monoclinic HfO2
functional: r2SCANh
calculated Eg (direct): 5.488 eV
lab value: smallest direct gap 5.61 eV (monoclinic, powder, 300 K, diffuse reflectance)

Zn3Se2Te (Pmm2, #25)
functional: M05
calculated Eg (direct): 2.909 eV